Computed values

1. Bi₂Ge₂S₅ (P3̄m1, #164): r2SCAN+rVV10 average volume per atom 23.2 Å³/atom
2. BaSb₂O₄ (C2/m, #12): r2SCAN+rVV10 average volume per atom 20.6 Å³/atom
3. Rb₂Mg(H₂P₂O₇)₂·2H₂O (P1̄, #2): DFT (r2SCAN) average volume per atom 11.9 Å³/atom
4. silver copper vanadium telluride (Ag₂CuVTe₄) (P4̄2m, #111): r2SCAN+rVV10 average volume per atom 29.1 Å³/atom
5. iron scandium fluoride (FeScF₆) (R3̄, #148): r2SCAN+U average volume per atom 14.0 Å³/atom
6. magnesium molybdenum oxide (Mg₃MoO₆) (R3, #146): DFT (r2SCAN) average volume per atom 10.5 Å³/atom
7. Pb₂BaIF₅ (P4/nmm, #129): DFT (r2SCAN) average volume per atom 20.3 Å³/atom
8. AuCu₂PS₄ (I4̄2m, #121): DFT (r2SCAN) average volume per atom 18.3 Å³/atom
9. thiospinel Ti₂CuS₄ (Fd3̄m, #227): DFT (r2SCAN) average volume per atom 17.8 Å³/atom [measured: volume = 17.89 Å³/atom (293 K, diffraction)]
10. zirconium tungsten molybdate (P3m1, #156): r2SCAN+rVV10 average volume per atom 15.2 Å³/atom
11. hafnium titanium antimonide (HfTi₂Sb) (Cmcm, #63): DFT (r2SCAN) average volume per atom 19.6 Å³/atom
12. niobium chromium carbide (Nb₃Cr₃C) (Fd3̄m, #227): DFT (r2SCAN) average volume per atom 13.6 Å³/atom